Calculated properties

Experimentally, unstrained Ba2LaNbO6 (C2/m) has a volume of 15.61 Å³/atom (300 K, diffraction). Calculations on Ba2LaNbO6 in C2/m (-1% biaxial strain in the (001) plane) with PET-OMAD-S+D3(BJ) (machine-learned potential) yield a mean atomic volume of 15.6 Å³ per atom.
Experiment gives GeSb2Te4 (stable, layered, R-3m) a density of 6.467 g/cm³ (calculated from lattice parameters). Calculations on GeSb2Te4 in I-4m2 with PBE yield a lattice parameter along the a axis of 6.103 Å, a c-axis length of 12.11 Å, a mass density of 6.085 g/cc and a ⟨dNN⟩ of 3.022 Å.
As measured, Au (Fm-3m) has a density of 19.3 g/cm³ (pure) and a = 4.08 Å (fcc). Calculations on Au in Fm-3m with PBE yield a mass density of 18.25 g/cc, a ⟨dNN⟩ of 2.937 Å, a lattice parameter along the a axis of 4.154 Å and an average of the 12 shortest interatomic distances from the Au site of 2.937 Å.
Experimentally, SrSnO3 (Pnma) has a volume of 13.13 Å³/atom (diffraction). Calculations on SrSnO3 (strontium stannate) in Imma with rigid-ion Morse (force field) yield a mean atomic volume of 13.4 Å³ per atom.
Calculations on RhSn in P2_13 (+1% uniaxial strain along [110]) with r2SCAN yield a strain energy per atom of 0.820 meV/atom and a σ_uniaxial (tensile > 0) of 1.612 GPa.
Experimentally, unstrained HfB2 (AlB2 type, P6/mmm) has a density of 11.2 g/cm³ (X-ray density). Experimentally, unstrained HfB2 (hexagonal, P6/mmm) has a = 3.141 Å. With PBEsol, we obtain for AlB2-type hafnium diboride (+1.5% uniaxial strain along [0001]) a lattice parameter along the a axis of 3.117 Å, a c-axis length of 3.501 Å, a mass density of 11.28 g/cc, a ⟨dNN⟩ of 2.037 Å, a shortest B nearest-neighbour distance of 1.800 Å and a longest B bond length in the first coordination shell of 1.800 Å.
Experimentally, MgLu2S4 (Fd-3m) has a = 10.95 Å (spinel). Calculations on spinel MgLu2S4 (started as I41/amd) with PBEsol yield a lattice parameter along the a axis of 10.86 Å, a mass density of 5.212 g/cc, a ⟨dNN⟩ of 2.518 Å and a shortest interatomic distance involving Mg of 2.465 Å.
In experiments on CuInO2 (3-layer polytype, R-3m), the highest zone-centre phonon is 678 cm⁻¹ (powder, Raman). With PBE, we obtain for 2H-copper indium oxide (remark: without LO-TO splitting) a highest-frequency Γ mode without LO–TO splitting of 678 cm^-1.